DFT results

crystal	symmetry	system	expt.	method	remark	result
WC-type molybdenum monocarbide	-	-	-	PBEsol	without LO-TO splitting	top optical phonon 614 cm⁻¹
ZrZnLa₂O₆	R3̄, rhombohedral	-	-	r²SCAN	-	mean electron mass 1.86 electron masses
BaYbMg4Bi4	C2/m	-	-	PBEsol	-	mean distance from the Ba site to its 6 nearest neighbours 3.437 Å
MoSSe	P6̄m2, hexagonal	under biaxial strain of +1.5% in the (0001) plane	MoSSe (Janus 2H-type monolayer, P3m1): highest zone-centre phonon 441 cm⁻¹ (monolayer, 298 K, Raman)	LDA	without LO-TO splitting	top optical phonon 455 cm⁻¹
rhombohedral silver bismuth selenide	-	-	AgBiSe2 (P-3m1): formation enthalpy -94.1 kJ/mol, or -0.244 eV/atom (298 K, EMF)	r²SCAN	doubtful: it includes the strain energy of another functional's geometry	energy of formation -0.31 eV per atom
Hf₂BaSrO₆	P4/mmm, tetragonal	fixed SrPbHf₂O₆ cell	-	PBEsol	-	bulk modulus 188 GPa
Ga₂PSb	P4̄m2, tetragonal	-	-	r2SCAN+rVV10	-	volume 24.1 Å³ per atom
Cu₂BaS₂	I4/mmm, tetragonal	+2% strain along [100], no Poisson relaxation	-	PBEsol	without LO-TO splitting	top optical phonon 294 cm⁻¹
Rb2WCl6	Fm-3m	at 1 GPa	-	r²SCAN	-	density of states within about 0.2 eV of the Fermi level 1.166 states/eV per atom
BaIn2P2	P63/mmc	-	BaIn2P2 (P21/m): volume 26.92 Å³/atom (90 K, diffraction)	r²SCAN	-	volume 28.1 Å³ per atom
cubic perovskite GeTiO₃	-	-	-	PBE	-	shear modulus (Hill average) 83.64 GPa; Young's modulus (Hill average) 217.6 GPa; elastic constant C11 310.5 GPa; elastic constant C12 117.4 GPa; elastic constant C44 75.99 GPa
Sn₂ZrBa₃O₉	P3̄m1, trigonal	-	-	MACE-MPA-0 (machine-learned potential)	-	energy of formation -2.69 eV per atom
purple gold (AuAl₂)	-	-	-	PBE	-	density of states within about 0.2 eV of the Fermi level 0.306 states/eV per atom; mean Fermi velocity 11.01 10⁵ m/s; shear modulus (Hill average) 38.12 GPa; Young's modulus (Hill average) 102.0 GPa; elastic constant C11 139.3 GPa; elastic constant C12 87.27 GPa
ZrSi₅N₈	F4̄3m, cubic	-	-	GFN1-xTB (tight binding)	without LO-TO splitting	top optical phonon 889 cm⁻¹
HfCa₄N₄	P1̄, triclinic	under biaxial strain of -2% in the (100) plane	-	r²SCAN	-	volume 16.5 Å³ per atom
Zr2N2O	I4/mmm	-	-	PET-MAD-S 1.6 (machine-learned potential)	without LO-TO splitting	top optical phonon 732 cm⁻¹